When Re2S2TeSe (space group Imm2) is calculated with PBEsol, the enthalpy of formation is -0.46 eV/atom.

When antifluorite K2ReCl6 (space group Fm-3m) is calculated with SCAN (remark: not the ground state), the enthalpy of formation is -1.55 eV/atom. Measurements on it find a formation enthalpy of -1333 kJ/mol, or -1.535 eV/atom (solution thermochemistry).

We ran HSE06 on Pt3SSe3Te2 (space group Cm) (+1% biaxial strain in the (001) plane) and found that its calculated VBM–CBM gap is 0.00 eV.

We ran r²SCAN on pyrite-type N2Pt (uniaxially strained by +1.5% along [001]) and found that its strain energy is 4.641 meV per atom and its uniaxial stress (tension positive) is 10.39 GPa.